Computed values

According to r2SCAN+D3(BJ), trigonal AlGa<sub>3</sub>Se<sub>4</sub>F<sub>4</sub> [No. 156] (at the lattice parameters of AlGa<sub>3</sub>S<sub>4</sub>F<sub>4</sub>) has a calculated VBM–CBM gap of 3.56 eV. At the HSE06 level, ScVO4 [C2/m] shows a calculated VBM–CBM gap of 3.82 eV. In experiments on ScVO4 (I41/amd), the optical gap is 3.49 eV (77 K, lowest band of the luminescence excitation spectrum). According to PBEsol, Heusler FeCo2Ge [Fm-3m] (-0.8% uniaxial strain along [111]) has a calculated VBM–CBM gap of 0.00 eV. According to DD-r2SCANH, tetragonal Li<sub>4</sub>NI [No. 129] has a calculated VBM–CBM gap of 2.03 eV. According to PBEsol, CsAgI2 [P4/nmm] has a calculated VBM–CBM gap of 1.10 eV. At the HSE06 level, monoclinic Ba<sub>3</sub>La<sub>3</sub>AlGa<sub>2</sub>Si<sub>3</sub> [No. 5] (at the lattice parameters of Ca<sub>3</sub>La<sub>3</sub>AlGa<sub>2</sub>Si<sub>3</sub>) shows a calculated VBM–CBM gap of 0.00 eV. According to DD-PBE0, ferroelectric LiTaO3 [R3c] has a calculated VBM–CBM gap of 5.79 eV. In the lab, LiTaO3 (R3c) shows a band gap of 4.7 eV. At the PBEsol level, Sc4SnB2Se [P-6m2] shows a calculated VBM–CBM gap of 0.00 eV. At the PBEsol level, hexagonal CaRu<sub>3</sub>B<sub>2</sub> [No. 191] shows a calculated VBM–CBM gap of 0.00 eV. At the PBEsol level, monoclinic MgPb<sub>2</sub>SnSe<sub>4</sub> [No. 12] (pressurized to 1 GPa) shows a calculated VBM–CBM gap of 0.17 eV. According to HSE06, hexagonal Zr<sub>3</sub>Ti<sub>3</sub>Al<sub>2</sub>Si [No. 189] has a calculated VBM–CBM gap of 0.00 eV. According to HSE12s+SOC, trigonal PtSi<sub>4</sub>C<sub>4</sub>Sn [No. 156] (biaxially strained by +1% in the (11-20) plane) has a calculated VBM–CBM gap of 0.00 eV. According to vdW-DF, 2H-tungsten diselenide [No. 194] (pressurized to 1.5 GPa) has a calculated VBM–CBM gap of 1.12 eV. As measured, WSe2 (2H, P63/mmc) at ambient pressure has a band gap of 1.2 eV (bulk, indirect). At the HSE06 level, RbNa2CuS2 [I4/mmm] shows a calculated VBM–CBM gap of 3.09 eV. At the PBEsol+DMFT level, hexagonal Ni<sub>4</sub>SiAs<sub>3</sub> [No. 187] shows a calculated VBM–CBM gap of 0.00 eV. At the HSE06 level, LaZnGaAl2 [Imm2] shows a calculated VBM–CBM gap of 0.00 eV. According to PBEsol, In2AlGaSe6 [P1] has a calculated VBM–CBM gap of 0.94 eV. At the PBEsol level, orthorhombic tungsten(VI) oxide [No. 60] shows a calculated VBM–CBM gap of 1.39 eV. As measured, WO3 (P21/c) has a band gap of 2.7 eV (n-type). At the GW (G0W0 from HSE06) level, tetragonal ZnGa<sub>2</sub>HfN<sub>4</sub> [No. 121] shows a calculated VBM–CBM gap of 3.65 eV. At the PBEsol level, tetragonal Sr<sub>5</sub>EuMg<sub>2</sub>Ag<sub>4</sub> [No. 139] shows a calculated VBM–CBM gap of 0.00 eV. According to HSE06, monoclinic OsRuP<sub>4</sub> [No. 10] (at the lattice parameters of OsRuAs<sub>4</sub>) has a calculated VBM–CBM gap of 1.17 eV. At the HSE06 level, tetragonal Hf<sub>2</sub>Te [No. 139] (at the lattice parameters of Ti<sub>2</sub>Te) shows a calculated VBM–CBM gap of 0.00 eV. According to r2SCAN+rVV10, rhombohedral Al<sub>2</sub>PSb [No. 160] (-4.5% (10-10) biaxial strain, out-of-plane dimension fixed) has a calculated VBM–CBM gap of 0.15 eV. At the DD-r2SCANH level, rhombohedral ScAlN<sub>2</sub> [No. 166] (pressurized to 8 GPa) shows a calculated VBM–CBM gap of 1.93 eV.